compound  space group  system  functional  remark  result  observed
La3NbO7  Pnma, orthorhombic  -2.4% biaxial strain in the (100) plane  GGA-PBEsol  doubtful  electron effective mass 1.58 m₀  -
MgIrLi2  I4/mmm  -  optB86b-vdW  -  formation energy -0.10 eV/atom  -
Sr2FeIr4Ge3  P-4m2  +1.5% uniaxial strain along [110]  r²SCAN  -  N(E) within ~0.2 eV of E_F 0.491 states/eV per atom; degree of spin polarisation around E_F -30.23 %; maximum local spin moment 3.240 Bohr magnetons; strain energy E_s 1.947 meV per atom; axial stress under uniaxial loading (tensile positive) 2.216 GPa  -
Pb3STe2  Immm, orthorhombic  -1.5% biaxial strain in the (010) plane  DFT-LDA  -  calculated bandgap energy 0.37 eV  -
ordered CaHf0.5Ti0.5O3  I4/m, tetragonal  at 1.5 GPa  GW (G0W0@r2SCAN)  -  calculated bandgap energy 4.94 eV  -
C3Si3N8  P-6, hexagonal  -  HSE  -  calculated bandgap energy 3.88 eV  -
Ti2NbVO8  P2/m, monoclinic  -  r²SCAN  -  atomic volume 10.8 Å^3/atom  -
CaPd2GeSi  P4/nmm, tetragonal  -  r²SCAN  -  formation energy -0.74 eV/atom  -
Ga2TeSe  P-6m2  -  BLYP+D3(BJ)  doubtful: it relaxed to a cell whose proportions differ from the given one's by over 8%  shear modulus (VRH average) 22.98 GPa; isotropic Young's modulus in the Voigt–Reuss–Hill (VRH) scheme 57.52 GPa; C11 84.73 GPa; C12 24.81 GPa; C13 19.15 GPa; C33 58.63 GPa  -
Li (lithium)  Im-3m, cubic  -  r2SCAN-L  -  N(E) within ~0.2 eV of E_F 0.462 states/eV per atom; average electron speed at the Fermi level 8.414 10⁵ m/s  -
In2Ga3P4Sb  Cm  +2.4% uniaxial strain along [010], other dimensions held  r²SCAN  -  hole effective mass (harmonic mean over directions) 0.162 m₀; strain energy E_s 5.281 meV per atom; axial stress under uniaxial loading (tensile positive) 2.992 GPa  -
BaSr4La4  I4/mmm  -  GGA-PBEsol  -  atomic volume 42.4 Å^3/atom  -
ordered LiMg0.5Cd0.5F3  P4/mmm, tetragonal  -  r2SCAN+D4  doubtful: it includes the strain energy of another functional's geometry  formation energy -2.83 eV/atom  -
Y2Ag2MgGa2  P-1, triclinic  P-1 order  HSE03+SOC  -  calculated bandgap energy 0.00 eV  -
PuRu3C  Pm-3m, cubic  -  DFT-LDA  -  N(E) within ~0.2 eV of E_F 2.025 states/eV per atom; degree of spin polarisation around E_F 79.46 %; maximum local spin moment 4.145 Bohr magnetons  -
TiInCl6  R-3, rhombohedral  -  DFT-LDA  -  atomic volume 21.7 Å^3/atom  -
Co2AgCu2In  P3m1, trigonal  -  GGA-PBEsol  -  atomic volume 13.3 Å^3/atom  -
tetragonal TaRu  -  +0.5% biaxial strain in the (100) plane  TPSS  -  atomic volume 15.8 Å^3/atom  unstrained TaRu (P4/mmm): volume = 15.37 Å³/atom (diffraction)
VWZn  P3m1, trigonal  -1% biaxial strain in the (11-20) plane  GGA-PBEsol  -  N(E) within ~0.2 eV of E_F 0.714 states/eV per atom; average electron speed at the Fermi level 3.163 10⁵ m/s; strain energy E_s 3.640 meV per atom; average in-plane stress (tensile positive) -4.267 GPa  -
W4Ru2CoCu  Amm2  +2% uniaxial strain along [001], other dimensions held  r²SCAN  doubtful  strain energy E_s 7.369 meV per atom  -
C20H17ClN2O4  P1, triclinic  -  HSE06+D3  -  lattice parameter along the a axis 5.516 Å; lattice parameter b 8.984 Å; unit cell dimension c 9.366 Å; D_calc 1.480 g/cm3; average distance from each atom to its closest neighbor 1.159 Å; smallest first-neighbour distance of hydrogen 1.030 Å  a = 5.711, b = 9.011, c = 9.451 Å (single crystal, 296 K, single-crystal X-ray diffraction, on the paper's own axes)
B1 yttrium arsenide  -  on the lattice of NpAs  DFT-LDA  -  N(E) within ~0.2 eV of E_F 0.118 states/eV per atom  -
bct indium  -  +2% uniaxial strain along [001]  HSE12  -  calculated bandgap energy 0.00 eV  unstrained In (I4/mmm): band gap = 0 eV (a metal, no gap)
vanadium dioxide(R)  -  -  BLYP  -  calculated bandgap energy 0.00 eV  VO2 (monoclinic M): band gap = 0.7 eV (approximate, insulating low-temperature phase)
TaCu3Al2  P63/mmc, hexagonal  -  r2SCAN+rVV10+SOC  -  N(E) within ~0.4 eV of E_F 0.331 states/eV per atom  -
ordered Sn0.5Si2.5N4  I-4, tetragonal  -  GFN1-xTB (tight binding)  -  C33 242.4 GPa; C44 87.55 GPa; VRH Poisson's ratio 0.323; hardness (Vickers, empirical estimate) 11.05 GPa; polycrystalline P-wave velocity 8.324 km/s; polycrystalline transverse sound velocity 4.259 km/s  -
ordered Fe3Sn0.5Si0.5  P4/mmm, tetragonal  -  GGA-PBEsol  -  N(E) within ~0.2 eV of E_F 0.793 states/eV per atom; degree of spin polarisation around E_F -26.26 %; maximum local spin moment 2.596 Bohr magnetons  -
YZnAl  P63/mmc  -  GGA-PBEsol  -  formation energy -0.48 eV/atom  -
Al2B3P4As  R3m, rhombohedral  -  DFT-LDA  -  calculated direct band gap 1.367 eV  -
Cu4ZrSnO6  Cm, monoclinic  -  r²SCAN  -  average distance from the O site to its 4 nearest neighbors 2.052 Å  -
La2InO2  I4/mmm, tetragonal  -  v2-sregTM  -  N(E) within ~0.2 eV of E_F 0.959 states/eV per atom  -
La6GePb2  Amm2, orthorhombic  -  LAK  doubtful: it includes the strain energy of another functional's geometry  formation energy -0.58 eV/atom  -